Simulation summary

crystal; symmetry; system; method; remark; result; expt.
SrTiF5; C2/c; under 1.5 GPa; r2SCAN; -; net magnetic moment μ 0.1 μB/atom; -
4Hb-TaS2; -; -; HSE06+D3(BJ); -; minimum optical phonon frequency ω_min at the Γ point (imaginary modes negative) 26.13 cm⁻¹; -
Sr2CN2BrI; Cm; -; r2SCAN; -; static k value 7; -
SrPtP2; P2/m; -; optB88-vdW; -; calculated band gap 0.0 eV; -
SnGe3; R-3m; -; PBEsol; -; V/N 26 Å^3/atom; -
MoW2N6; C222; -; BEEF-vdW; -; conduction-band effective mass 0.25 mₑ; -
Na4Be4As3P; Imm2; -; PBEsol; doubtful; conduction-band effective mass 0.55 mₑ; -
GaAl2As2Sb; Imm2; -; LDA; -; V/N 24 Å^3/atom; -
CdB2GeO6; R-3; -; r2SCAN+rVV10; -; V/N 10 Å^3/atom; -
CaHN; I4mm; -; OFR2; -; heat of formation -0.8 eV per atom; -
CsRbNa2SeTe; P4mm; -; PBEsol; -; "mean clamped-ion dielectric constant 4.279; long-wavelength refractive index n∞ averaged over polarisation directions 2.069; birefringence Δn (ne − no) -0.010"; -
wolframite-type ZnWO4; -; -; LDA; -; V/N 11 Å^3/atom; volume 11.07 Å³/atom (293 K, diffraction)